Simulation summary

At the evGW0@r²SCAN level, KInC2O6 (space group R-3) (+0.8% biaxial strain in the (0001) plane) shows a calculated band gap of 6.85 eV.
At the DFT-HSE06 level, tetragonal ordered GaP0.4As0.6 (space group No. 119) (lattice fixed to that of In5P2As3) shows a calculated band gap of 0.00 eV. When unstrained GaP0.4As0.6 (alloy, F-43m) is measured, the band gap is 1.91 eV (300 K).
According to r²SCANh, tetragonal beryllium sulfide BeS (space group No. 129) has a calculated band gap of 4.32 eV. In the lab, BeS (F-43m) shows a band gap of 5.5 eV.
At the DFT (LDA) level, Zr3Ti3MnCo2Pd3 (space group Cmm2) shows a calculated band gap of 0.00 eV.
According to HSE12, hexagonal zirconium sulfide Zr2S (space group No. 194) has a calculated band gap of 0.00 eV.
At the N12 level, rhombohedral ordered AlTe0.5Se0.25S0.25 (space group No. 160) shows a calculated band gap of 1.27 eV.
According to DFT-HSE06, Y2NBi (space group P4/nmm) has a calculated band gap of 0.00 eV.
At the DFT-HSE06 level, rhombohedral C4 Si3 Ta1 (space group No. 160) shows a calculated band gap of 0.00 eV.
According to N12-SX, monoclinic hafnium tin platinum selenide HfSnPt2Se8 (space group No. 10) (uniaxially strained by -2.4% along [100]) has a calculated band gap of 1.02 eV.
At the DFT-PBEsol level, hexagonal lanthanum zinc silicide LaZnSi (space group No. 187) (+3% (0001) biaxial strain) shows a calculated band gap of 0.00 eV.
According to DFT-PBEsol, rhombohedral ordered Mg0.2Hg0.6Zn0.2Te (space group No. 160) (P = 4.5 GPa) (remark: doubtful: the gap is so narrow that the bands may be crossed or inverted) has a calculated band gap of 0.04 eV.
At the DFT-r2SCAN level, orthorhombic MgPd2Ga intermetallic (space group No. 63) shows a calculated band gap of 0.00 eV.
At the TM level, tetragonal Ta2Pb intermetallic (space group No. 139) (-2.4% (110) biaxial strain) shows a calculated band gap of 0.00 eV.
According to RS-DDH, monoclinic As1 In3 S3 (space group No. 8) (+4.5% [001] uniaxial strain, lateral dimensions fixed) has a calculated band gap of 0.93 eV.
At the GW (G0W0 from r²SCAN) level, bixbyite In2O3 (space group No. 206) (-1.2% (001) biaxial strain) shows a calculated band gap of 2.07 eV. Experimentally, unstrained In2O3 (cubic, Ia-3) has a band gap of 2.6 eV (indirect, forbidden).
At the r²SCAN+SOC level, SrIn2I4 (space group C2/m) shows a calculated band gap of 2.58 eV.
At the DFT-HSE06 level, rhombohedral barium selenide Ba3Se (space group No. 166) shows a calculated band gap of 0.00 eV.
At the DFT-HSE06 level, orthorhombic Au2 Bi1 Cs4 P1 (space group No. 38) shows a calculated band gap of 1.59 eV.
At the DFT-PBEsol level, orthorhombic ordered In0.5Al0.5P0.5As0.5 (space group No. 25) (uniaxially strained by +1.5% along [001]) shows a calculated band gap of 0.80 eV.
At the DFT-HSE06 level, trigonal SrScPt2Ga2 intermetallic (space group No. 164) shows a calculated band gap of 0.00 eV.
According to DFT-HSE06, hexagonal ordered Zn0.25Cd0.75S (space group No. 186) has a calculated band gap of 2.42 eV.
At the OFR2 level, hexagonal Mn3Ge (space group P63/mmc) (-1.5% uniaxial strain along [0001]) shows a calculated band gap of 0.00 eV. In experiments on unstrained Mn3Ge (phase not stated), the band gap is 0 eV (a metal, no gap).
According to LDA (VWN), monoclinic Br1 Cl1 I1 La1 (space group No. 6) (applied [100]–[010] shear of +1.12%) has a calculated band gap of 2.46 eV.
According to optB88-vdW, GaAlNP (space group P3m1) (-1.5% uniaxial strain along [11-20]) has a calculated band gap of 0.00 eV.
At the GW (G0W0 from r²SCAN) level, tetragonal Al2 As1 In1 P2 (space group No. 119) (-4.5% (110) biaxial strain) shows a calculated band gap of 1.78 eV.
According to DFT-HSE06, tetragonal tantalum aluminum germanide Ta4AlGe (space group No. 97) has a calculated band gap of 0.00 eV.
At the vdW-DF3-opt1 level, trigonal magnesium zinc nitride MgZn2N2 (space group No. 164) (-1% (0001) biaxial strain) shows a calculated band gap of 0.28 eV.
According to AM05, SnSiGe2 (space group P3m1) (+4.5% uniaxial strain along [1-100]) has a calculated band gap of 0.00 eV.
At the DFT-HSE06 level, Cu5InF8 (space group I-4) (remark: doubtful) shows a calculated band gap of 1.75 eV.
At the HSE06+D3(BJ) level, triclinic gold gallium telluride AuGaTe2 (space group No. 1) (-0.5% (001) biaxial strain) shows a calculated band gap of 0.85 eV.
At the DFT-HSE06 level, rhombohedral strontium rhodium fluoride SrRhF6 (space group No. 148) (lattice fixed to that of CaRhF6) (remark: doubtful: it relaxed to a cell whose proportions differ from the given one's by over 8%) shows a calculated band gap of 2.27 eV.
According to DFT-r2SCAN, Cu3TaSSe3 (space group R3m) has a calculated band gap of 1.82 eV.